{"compound": "Ga2NAs", "space_group": "P-4m2", "method": "r2SCAN meta-GGA", "unit cell dimension a [Å]": 3.632, "cell parameter along the c axis [Å]": 9.887, "calculated density [g cm⁻³]": 5.816, "average nearest-neighbor distance [Å]": 2.165, "minimum first-shell coordination distance d_min of Ga [Å]": 2.030, "maximum distance from Ga to its first-shell neighbors [Å]": 2.364}
{"compound": "TaNi5", "space_group": "Cmmm", "system": "-0.75% biaxial strain parallel to (001)", "method": "EAM (force field)", "lowest zone-center optical phonon frequency (negative if imaginary) [1/cm]": 143.1}
{"compound": "Zn3PI3", "space_group": "Pm", "system": "[100] axis strained by -3.6%, remaining dimensions unchanged", "method": "DFT (PBEsol)", "lowest zone-center optical phonon frequency (negative if imaginary) [1/cm]": 34.88, "average electronic part of the relative permittivity": 6.316, "n_avg (long-wavelength limit, mean over directions)": 2.513}
{"compound": "MgGeAs2", "space_group": "I-42d", "method": "PBEsol+D3(BJ)", "E_f [eV per atom]": -0.18}
{"compound": "chalcostibite CuSbS2", "space_group": "Pnma", "system": "+3% uniaxial strain along [100], other dimensions held", "method": "DD-r²SCANH", "computed smallest direct gap [eV]": 1.430, "expt.": "unstrained CuSbS2 (Pnma): smallest direct gap 1.45 eV (powder, diffuse reflectance)"}
{"compound": "SrYAl4", "space_group": "F-43m", "system": "+0.5% biaxial strain parallel to (110)", "method": "PET-OMAD-S (machine-learned potential)", "lowest zone-center optical phonon frequency (negative if imaginary) [1/cm]": 129.3}
{"compound": "SrCd2Si2", "space_group": "I4/mmm", "method": "r2SCAN meta-GGA", "E_f [eV per atom]": -0.25}
{"compound": "ordered HfSi0.75Ge0.25", "space_group": "Pm", "method": "r2SCAN meta-GGA", "average DOS within approximately ±0.4 eV of the Fermi level [states/eV per atom]": 0.251, "Γ-point frequency of the computational cell's topmost phonon branch [1/cm]": 409.9, "energy of mixing ΔE_mix (reference states: HfSi and HfGe, both in space group Pnma) [meV per atom]": 4.671}
{"compound": "ordered Cd0.6Hg0.4S", "space_group": "R3m", "method": "HSE06 hybrid DFT", "unit cell dimension a [Å]": 4.174, "cell parameter along the c axis [Å]": 51.07, "calculated density [g cm⁻³]": 5.812, "average nearest-neighbor distance [Å]": 2.554, "minimum first-shell coordination distance d_min of Hg [Å]": 2.560, "maximum distance from Hg to its first-shell neighbors [Å]": 2.564}
{"compound": "ordered Si0.5Ge0.5", "space_group": "Fmmm", "system": "-1.5% biaxial strain parallel to (001)", "method": "r2SCAN meta-GGA", "computed band gap [eV]": 0.00, "expt.": "Si0.5Ge0.5 (alloy, amorphous): optical gap 1.45 eV (film, hydrogenated a-Si,Ge:H, about 50 at.% Ge, glow discharge, Tauc plot)"}
{"compound": "Ta2WVS8", "space_group": "Pmm2", "method": "r²SCAN+rVV10", "remark": "doubtful: it includes the strain energy of another functional's geometry", "E_f [eV per atom]": -1.15}
{"compound": "CsVSe2", "space_group": "C2/c", "method": "PBEsol+SOC", "computed band gap [eV]": 0.00}
{"compound": "Eu6STe5", "space_group": "C2/m", "method": "DFT (PBEsol)", "magnetization M [Bohr magnetons per atom]": 3.49}
{"compound": "Y2Si2S7", "space_group": "C2/m", "method": "DFT (PBEsol)", "electron effective mass m* [mₑ]": 0.41}
{"compound": "L21 MnPd2Ge", "method": "DFT-LDA", "average DOS within approximately ±0.2 eV of the Fermi level [states/eV per atom]": 0.567, "mean magnitude of the group velocity on the Fermi surface [10⁵ m/s]": 5.059, "spin polarisation of the electronic states near the Fermi level [%]": -9.60, "largest atomic spin magnetic moment [Bohr magnetons]": 3.715}
{"compound": "Ti3WNi2", "space_group": "P4/mmm", "method": "DFT (PBEsol)", "remark": "without LO-TO splitting", "highest-frequency Γ mode without LO–TO splitting [1/cm]": 293}